Computed values

We ran PBEsol on ordered AlP0.4As0.2Sb0.4 (space group R3m) (ε_biax = -1% in the (0001) plane) (remark: without LO-TO splitting) and found that its highest optical phonon frequency at Γ is 440 1/cm.
We ran rVV10 on antimonselite (antimony selenide) (ε_biax = -1% in the (010) plane) and found that its V/N is 28.4 Å³/atom. When unstrained Sb2Se3 (Pnma) is measured, the volume is 27.09 Å³/atom (diffraction).